DFT results

NiO₆Sb₂Tc (C2/c) by r²SCAN+U (remark: without scattering by spins) -> a-axis lattice thermal conductivity κ_lat at 300 K (r2SCAN+U, phonon BTE) 4.91 W/(m K), r2SCAN+U phonon thermal conductivity in the b direction at 300 K from the Boltzmann transport equation 4.28 W/(m K), lattice thermal conductivity along the c axis at 300 K (BTE, r2SCAN+U) 5.33 W/(m K), largest eigenvalue of κ_lat (r2SCAN+U, phonon BTE, T = 300 K) 5.46 W/(m K), average lattice thermal conductivity of the isotopically pure crystal at 300 K (BTE, r2SCAN+U) 4.78 W/(m K)
FO₂W (C2/c) by r²SCAN+U (remark: without scattering by spins) -> a-axis lattice thermal conductivity κ_lat at 300 K (r2SCAN+U, phonon BTE) 11.02 W/(m K), r2SCAN+U phonon thermal conductivity in the b direction at 300 K from the Boltzmann transport equation 12.34 W/(m K), lattice thermal conductivity along the c axis at 300 K (BTE, r2SCAN+U) 12.75 W/(m K), largest eigenvalue of κ_lat (r2SCAN+U, phonon BTE, T = 300 K) 12.75 W/(m K), average lattice thermal conductivity of the isotopically pure crystal at 300 K (BTE, r2SCAN+U) 11.81 W/(m K)
cobalt(IV) oxide (CoO₂) (C2/m) by r²SCAN+U (remark: without scattering by spins) -> a-axis lattice thermal conductivity κ_lat at 300 K (r2SCAN+U, phonon BTE) 26.85 W/(m K), r2SCAN+U phonon thermal conductivity in the b direction at 300 K from the Boltzmann transport equation 117.12 W/(m K), lattice thermal conductivity along the c axis at 300 K (BTE, r2SCAN+U) 27.28 W/(m K), largest eigenvalue of κ_lat (r2SCAN+U, phonon BTE, T = 300 K) 117.12 W/(m K), average lattice thermal conductivity of the isotopically pure crystal at 300 K (BTE, r2SCAN+U) 58.53 W/(m K)
VOF (Pmn21) by r²SCAN+U (remark: without scattering by spins) -> a-axis lattice thermal conductivity κ_lat at 300 K (r2SCAN+U, phonon BTE) 12.64 W/(m K), r2SCAN+U phonon thermal conductivity in the b direction at 300 K from the Boltzmann transport equation 8.69 W/(m K), lattice thermal conductivity along the c axis at 300 K (BTE, r2SCAN+U) 7.95 W/(m K), largest eigenvalue of κ_lat (r2SCAN+U, phonon BTE, T = 300 K) 12.64 W/(m K), average lattice thermal conductivity of the isotopically pure crystal at 300 K (BTE, r2SCAN+U) 9.77 W/(m K)
perovskite calcium manganese oxide (Pnma) by r²SCAN+U (remark: without scattering by spins) -> a-axis lattice thermal conductivity κ_lat at 300 K (r2SCAN+U, phonon BTE) 8.94 W/(m K), r2SCAN+U phonon thermal conductivity in the b direction at 300 K from the Boltzmann transport equation 8.87 W/(m K), lattice thermal conductivity along the c axis at 300 K (BTE, r2SCAN+U) 8.48 W/(m K), largest eigenvalue of κ_lat (r2SCAN+U, phonon BTE, T = 300 K) 8.94 W/(m K), average lattice thermal conductivity of the isotopically pure crystal at 300 K (BTE, r2SCAN+U) 8.82 W/(m K) [experimental value: thermal conductivity = 3.5 W/(m K) (polycrystal, 295 K), thermal conductivity = 3.5 W/(m K) (orthorhombic perovskite, undoped, approximate)]
BaNiO₆Te (P312) by r²SCAN+U -> a-axis lattice thermal conductivity κ_lat at 300 K (r2SCAN+U, phonon BTE) 10.90 W/(m K), r2SCAN+U phonon thermal conductivity in the b direction at 300 K from the Boltzmann transport equation 10.90 W/(m K), lattice thermal conductivity along the c axis at 300 K (BTE, r2SCAN+U) 5.27 W/(m K), largest eigenvalue of κ_lat (r2SCAN+U, phonon BTE, T = 300 K) 10.90 W/(m K), phonon mean free path at 50% cumulative lattice thermal conductivity at 300 K (BTE, r2SCAN+U) 27.2 nm, average lattice thermal conductivity of the isotopically pure crystal at 300 K (BTE, r2SCAN+U) 9.18 W/(m K)
Mg₄O₉V₂ (P3̄c1) by r²SCAN+U -> a-axis lattice thermal conductivity κ_lat at 300 K (r2SCAN+U, phonon BTE) 5.15 W/(m K), r2SCAN+U phonon thermal conductivity in the b direction at 300 K from the Boltzmann transport equation 5.15 W/(m K), lattice thermal conductivity along the c axis at 300 K (BTE, r2SCAN+U) 5.64 W/(m K), largest eigenvalue of κ_lat (r2SCAN+U, phonon BTE, T = 300 K) 5.64 W/(m K), phonon mean free path at 50% cumulative lattice thermal conductivity at 300 K (BTE, r2SCAN+U) 31.3 nm, average lattice thermal conductivity of the isotopically pure crystal at 300 K (BTE, r2SCAN+U) 5.37 W/(m K)
3R-copper(I) ferrite by r²SCAN+U (remark: without scattering by spins) -> a-axis lattice thermal conductivity κ_lat at 300 K (r2SCAN+U, phonon BTE) 17.15 W/(m K), r2SCAN+U phonon thermal conductivity in the b direction at 300 K from the Boltzmann transport equation 17.15 W/(m K), lattice thermal conductivity along the c axis at 300 K (BTE, r2SCAN+U) 32.88 W/(m K), largest eigenvalue of κ_lat (r2SCAN+U, phonon BTE, T = 300 K) 32.88 W/(m K), average lattice thermal conductivity of the isotopically pure crystal at 300 K (BTE, r2SCAN+U) 22.75 W/(m K) [experimental value: thermal conductivity = 8.6 W/(m K) (301 K)]
Sr2CuO3Cl (P4/nmm) by r²SCAN+U+rVV10 (remark: without scattering by spins) -> a-axis lattice thermal conductivity κ_lat at 300 K (r2SCAN+U, phonon BTE) 5.40 W/(m K), r2SCAN+U phonon thermal conductivity in the b direction at 300 K from the Boltzmann transport equation 5.40 W/(m K), lattice thermal conductivity along the c axis at 300 K (BTE, r2SCAN+U) 1.48 W/(m K), average lattice thermal conductivity of the isotopically pure crystal at 300 K (BTE, r2SCAN+U) 4.13 W/(m K), largest principal value of the r2SCAN+U+vdW lattice thermal conductivity tensor at 300 K 5.4 W/(m K)
Ba₃Fe₂O₅ (Immm) by r²SCAN+U (remark: without scattering by spins) -> a-axis lattice thermal conductivity κ_lat at 300 K (r2SCAN+U, phonon BTE) 3.47 W/(m K), r2SCAN+U phonon thermal conductivity in the b direction at 300 K from the Boltzmann transport equation 4.75 W/(m K), lattice thermal conductivity along the c axis at 300 K (BTE, r2SCAN+U) 3.68 W/(m K), largest eigenvalue of κ_lat (r2SCAN+U, phonon BTE, T = 300 K) 4.75 W/(m K), average lattice thermal conductivity of the isotopically pure crystal at 300 K (BTE, r2SCAN+U) 3.97 W/(m K)
LiMnO₄V (Cmcm) by r²SCAN+U (remark: without scattering by spins) -> a-axis lattice thermal conductivity κ_lat at 300 K (r2SCAN+U, phonon BTE) 6.07 W/(m K), r2SCAN+U phonon thermal conductivity in the b direction at 300 K from the Boltzmann transport equation 5.55 W/(m K), lattice thermal conductivity along the c axis at 300 K (BTE, r2SCAN+U) 6.87 W/(m K), largest eigenvalue of κ_lat (r2SCAN+U, phonon BTE, T = 300 K) 6.87 W/(m K), average lattice thermal conductivity of the isotopically pure crystal at 300 K (BTE, r2SCAN+U) 6.18 W/(m K)
O₅PaV (C2/c) by r²SCAN+U -> a-axis lattice thermal conductivity κ_lat at 300 K (r2SCAN+U, phonon BTE) 3.21 W/(m K), r2SCAN+U phonon thermal conductivity in the b direction at 300 K from the Boltzmann transport equation 0.88 W/(m K), lattice thermal conductivity along the c axis at 300 K (BTE, r2SCAN+U) 2.78 W/(m K), largest eigenvalue of κ_lat (r2SCAN+U, phonon BTE, T = 300 K) 3.21 W/(m K), phonon mean free path at 50% cumulative lattice thermal conductivity at 300 K (BTE, r2SCAN+U) 10.6 nm, average lattice thermal conductivity of the isotopically pure crystal at 300 K (BTE, r2SCAN+U) 2.26 W/(m K)
cupric chromate (CuCrO₄) (P1̄) by r²SCAN+U (remark: without scattering by spins) -> a-axis lattice thermal conductivity κ_lat at 300 K (r2SCAN+U, phonon BTE) 3.85 W/(m K), r2SCAN+U phonon thermal conductivity in the b direction at 300 K from the Boltzmann transport equation 4.01 W/(m K), lattice thermal conductivity along the c axis at 300 K (BTE, r2SCAN+U) 3.20 W/(m K), largest eigenvalue of κ_lat (r2SCAN+U, phonon BTE, T = 300 K) 6.70 W/(m K), average lattice thermal conductivity of the isotopically pure crystal at 300 K (BTE, r2SCAN+U) 4.48 W/(m K)
copper metagermanate (CuGeO₃) (P2₁/c) by r²SCAN+U (remark: without scattering by spins) -> a-axis lattice thermal conductivity κ_lat at 300 K (r2SCAN+U, phonon BTE) 10.53 W/(m K), r2SCAN+U phonon thermal conductivity in the b direction at 300 K from the Boltzmann transport equation 10.53 W/(m K), lattice thermal conductivity along the c axis at 300 K (BTE, r2SCAN+U) 13.55 W/(m K), largest eigenvalue of κ_lat (r2SCAN+U, phonon BTE, T = 300 K) 14.69 W/(m K), average lattice thermal conductivity of the isotopically pure crystal at 300 K (BTE, r2SCAN+U) 11.85 W/(m K)
LuWO4 (P2/c) by r²SCAN+U (remark: without scattering by spins) -> a-axis lattice thermal conductivity κ_lat at 300 K (r2SCAN+U, phonon BTE) 7.47 W/(m K), r2SCAN+U phonon thermal conductivity in the b direction at 300 K from the Boltzmann transport equation 4.53 W/(m K), lattice thermal conductivity along the c axis at 300 K (BTE, r2SCAN+U) 7.73 W/(m K), largest eigenvalue of κ_lat (r2SCAN+U, phonon BTE, T = 300 K) 8.14 W/(m K), average lattice thermal conductivity of the isotopically pure crystal at 300 K (BTE, r2SCAN+U) 6.62 W/(m K)
CrVO4-type VPO4 (Cmcm) by r²SCAN+U (remark: without scattering by spins) -> a-axis lattice thermal conductivity κ_lat at 300 K (r2SCAN+U, phonon BTE) 25.70 W/(m K), r2SCAN+U phonon thermal conductivity in the b direction at 300 K from the Boltzmann transport equation 19.68 W/(m K), lattice thermal conductivity along the c axis at 300 K (BTE, r2SCAN+U) 18.22 W/(m K), largest eigenvalue of κ_lat (r2SCAN+U, phonon BTE, T = 300 K) 25.70 W/(m K), average lattice thermal conductivity of the isotopically pure crystal at 300 K (BTE, r2SCAN+U) 21.22 W/(m K)